Crystal  Symmetry  Case  lab value  Theory  Result
Li2SeO3  No. 9  -  -  LDA  average distance from Se to its 3 nearest neighbors 1.727 Å
hcp platinum  No. 194  -  Pt (Fm-3m): volume 15.08 Å³/atom (diffraction)  PBE  V/N 15.8 Å^3/atom
TiWCo4  No. 216  -  -  PBE  cell parameter a 6.619 Å; D_calc 10.71 g/cc; mean nearest-neighbour (NN) spacing 2.471 Å; average distance from Co to its 6 nearest neighbors 2.340 Å
ordered ZnS0.75Se0.25  No. 8  -  -  PBE  mh* (harmonic average over directions) 0.344 m_0
ordered Ga0.5Al0.5Bi  No. 156  -  -  PBEsol  DOS near EF (about ±0.4 eV) 0.085 states/eV per atom
half-Heusler ZrPdSn  -  -  a = 6.321 Å (AgAsMg type, powder), density 8.32 g/cm³ (AgAsMg type, powder, X-ray density)  PBEsol  cell parameter a 6.310 Å; D_calc 8.363 g/cc; mean nearest-neighbour (NN) spacing 2.732 Å; average distance from Zr to its 4 nearest neighbors 2.732 Å
Ta2NbCN2  No. 38  -  -  r2SCAN  calculated band gap Eg 0.00 eV
PdPtBiSn  No. 156  (3,3) superlattice  -  PBE  calculated band gap Eg 0.00 eV